With DFT-PBEsol, we obtain for CoGe3Sr (I4mm, no. 107) (compare: mixture) a PBEsol equilibrium volume of 18.35 A^3/atom and an E_f (PBEsol) of -0.475 eV/atom. When GeO6SrTe (P312) is measured, the volume is 13.34 Å³/atom (diffraction). With DFT-PBEsol, we obtain for GeO6SrTe (P312, no. 149) (compare: elements) a PBEsol equilibrium volume of 13.50 A^3/atom and an E_f (PBEsol) of -1.886 eV/atom.